Calculated properties

| crystal | symmetry | case | method | remark | result | experimental value |
|---|---|---|---|---|---|---|
| orthoferrite SmFeO₃ | - | - | PBE+U | in its own antiferromagnetic order; 4f moments left out | magnetic moment per atom 0.00 μB/atom | saturation moment per atom 0.0082 μB (orthoferrite, in a saturating field, weak ferromagnetic moment of canted antiferromagnet) |
| BiTeI | P3m1, #156 | r2SCAN+rVV10 optimized structure | LC-ωPBE | - | calculated E_g 5.50 eV | optical gap 0.46 eV (E parallel to c, possibly direct transition) |
| D019 Mg₃Cd | - | - | MS2 | - | longitudinal velocity of sound 4.55 km s⁻¹; v_T 2.50 km s⁻¹; Debye temp. 299 K | Debye temperature 290 K |
| α-SrSiO₃ | - | - | revTPSS | - | lattice parameter a 12.420 Å; unit-cell parameter b 7.193 Å; cell length c 10.912 Å; ∠(a, c) 111.74 ° | a = 12.305, b = 7.129, c = 10.861 Å (single crystal, single-crystal diffraction, on the paper's own axes) |
| Ba(N₃)₂ | P2₁/m, #11 | - | PBE+D3 | - | ion-clamped dielectric constant 3.05 | - |
| Au | - | - | revPBE+D3 | - | B_0 171 GPa | bulk modulus 173.5 GPa (fcc, 298 K) |
| C15 YFe2 | Fd-3m | - | revPBE | - | V/N 16.6 A^3/atom | - |
| layered LiVO₂ | R3̄m, #166 | - | optB88-vdW | - | V/N 8.7 A^3/atom | - |
| TiOBr | Pmmn, #59 | at the r2SCAN+U+rVV10 geometry | r²SCAN0 | - | calculated direct band gap 3.58 eV | band gap 2.0 eV (single crystal, transmittance edge) |
| cubic Laves phase LaAl2 | Fd-3m | - | r²SCANh | - | stiffness matrix element C33 152 GPa; stiffness matrix element C44 43.2 GPa; stiffness matrix element C66 43.2 GPa | - |
| CoTa2O6 | P42/mnm | - | HSE06 | - | calculated E_g 3.97 eV | optical gap 3.22 eV (taking the gap as direct, at an unstated temperature, by diffuse reflectance, on a powder) |
| Bi₁₂SiO₂₀ | I23, #197 | - | HSEsol | - | stiffness matrix element C33 139 GPa; stiffness matrix element C44 24.7 GPa; stiffness matrix element C66 24.7 GPa | C44 24.7 GPa |
| Ba₃ThSe₇ | Imm2, #44 | r2SCAN+rVV10 optimized structure | LC-ωPBE | - | calculated E_g 6.57 eV | - |
| Ti₂Ga | P6₃/mmc, #194 | - | BLYP | - | spin moment per Ti atom 0.00 μ_B | - |
| EuCd2P2 | P-3m1 | - | RPBE | - | E_form -0.61 eV atom⁻¹ | - |
| CuAl2-type Fe₂B | - | - | LAK | - | spin moment per Fe atom 2.75 μ_B | ordered moment 1.9 μB (tetragonal CuAl2-type, for Fe) |
| TaMn₂ Laves phase | - | - | BEEF-vdW | - | lattice parameter a 4.829 Å; cell length c 7.953 Å | a = 4.86, c = 7.94 Å (MgZn2 type (C14)) |
| Ag | - | - | optB86b-vdW | - | V/N 17.2 A^3/atom | volume 17.05 Å³/atom (293 K, diffraction) |
| Rb₂CuCl₄ | Cmce, #64 | - | BEEF-vdW | - | B_0 14 GPa | - |
| rock-salt MnO | Fm3̄m, #225 | - | r²SCANh | - | ω_TO(Γ) 255 cm-1 | zone-centre TO phonon 268 cm⁻¹ (298 K, infrared absorption) |
| monoclinic WO₂ | P2₁/c, #14 | - | AM05 | - | magnetic moment per atom 0.00 μB/atom | - |
| Mg₂Cu | Fddd, #70 | - | MS2 | - | lattice parameter a 5.229 Å; unit-cell parameter b 8.926 Å; cell length c 18.175 Å | a = 9.07 Å (oF48, on the paper's own axes) |
| LBO (LiB₃O₅) | - | - | HSEsol | - | V/N 8.7 A^3/atom | volume 8.90 Å³/atom (293 K, diffraction) |
| Sr2Bi2O5 | Pnma | - | LAK | - | E_form -2.12 eV atom⁻¹ | - |
| LaVO₄ | P2₁/c, #14 | - | revPBE | - | calculated direct band gap 3.52 eV | - |
| ZnSe | - | - | r²SCANh | - | ω_TO(Γ) 205 cm-1 | zone-centre TO phonon 6 THz (zincblende) |
| demicheleite-(Cl) (BiSCl) | Pnma, #62 | - | HSE06 | it relaxed far from the starting structure | calculated E_g 2.72 eV | band gap 1.9 eV (powder) |
| alpha-Mg | - | - | vdW-DF3-opt2 | - | G_iso 17.3 GPa; polycrystalline Young's modulus E 44.7 GPa; polycrystalline Poisson's ratio ν 0.290; stiffness matrix element C11 60.4 GPa; stiffness matrix element C12 27.5 GPa; stiffness matrix element C13 20.9 GPa | shear modulus 17 GPa (298 K, annealed), Young's modulus 44.8 GPa (hcp), Poisson's ratio 0.28 (hcp, 298 K), C11 59.7 GPa (hcp, single crystal, 298 K), C12 26.2 GPa (hcp, single crystal, 298 K), C13 21.8 GPa (hcp) |
| NiO | Fm3̄m, #225 | - | PBEsol | in its own antiferromagnetic order | magnetic moment per atom 0.00 μB/atom | - |
| Sr2AlNbO6 | Fm-3m | - | r2SCAN | - | ion-clamped dielectric constant 4.22 | - |
| spinel ZnCr₂O₄ | - | - | B3LYP | - | G_iso 85.5 GPa; polycrystalline Young's modulus E 223 GPa; polycrystalline Poisson's ratio ν 0.303; stiffness matrix element C11 279 GPa; stiffness matrix element C12 143 GPa; stiffness matrix element C13 143 GPa | - |
| wurtzite-derived Zn₂PN₃ | - | - | PBE0 | - | E_form -0.48 eV atom⁻¹ | - |